Computed values

AM05 run on BaMgF4 (Cmc2_1) finished: bulk modulus K = 58 GPa [expt.: bulk modulus = 60.65 GPa (orthorhombic, 293 K, adiabatic, Hill average of measured single-crystal constants, ultrasonic pulse)]
optB88-vdW run on KNbO3 (Pm-3m) finished: bulk modulus K = 183 GPa [expt.: KNbO3 (Amm2): bulk modulus = 142 GPa (high-pressure X-ray diffraction)]
BLYP run on hawleyite (CdS) finished: bulk modulus K = 46 GPa [expt.: CdS (P63mc): bulk modulus = 61.5 GPa]
r2SCAN+D3 run on Ta (Im-3m) finished: bulk modulus K = 209 GPa [expt.: bulk modulus = 200 GPa (300 K)]